Calculated properties

Compound  Space group  Theory  Remark  Formation energy [eV atom⁻¹]  expt.
Au3Cu  P4/mmm  SevenNet-l3i5 (machine-learned potential)  -  -0.03  Au3Cu (phase not stated): formation enthalpy = -16.1 kJ/mol (298 K)
TlHHfF6  P1  HSE06  -  -2.97  -
Sc2O  P63mc  optB86b-vdW  doubtful: it includes the strain energy of another functional's geometry  -2.10  -
La2IrCuC  P4/mmm  optB88-vdW  doubtful: it includes the strain energy of another functional's geometry  -0.44  -
rock-salt GaP  -  r2SCAN  -  -0.02  GaP (F-43m): formation enthalpy = -103.2 kJ/mol (298 K, tin solution calorimetry)
CSe2  Pa-3  vdW-DF2  -  0.51  -
LiCdPO4  I-4  RPA@r²SCAN  -  -2.20  -
NiPt5Fe2  I4/mmm  PBEsol  -  -0.17  -
IrGa2  P-62m  HSE06  -  -0.50  -
AuRhIn2  P4/mmm  vdW-DF3-opt1  -  -0.21  -
In2Al2N3As  Pmm2  r²SCAN+rVV10+SOC  -  -0.55  -
NaAgS  P4/nmm  r2SCAN  -  -0.74  -
ordered In0.2Al0.8Sb0.8P0.2  Cm  r²SCAN+SOC  -  -0.31  -
Mg3ZrAg4  P4/mmm  MACE-MPA-0 (machine-learned potential)  -  -0.17  -
Zr3RhIn3Ge2  P-62m  optB88-vdW  doubtful: it includes the strain energy of another functional's geometry  -0.35  -
ferroelectric LiNbO3  R3c  MACE-MPA-0+D3(BJ) (machine-learned potential)  -  -2.68  formation enthalpy = -1338 kJ/mol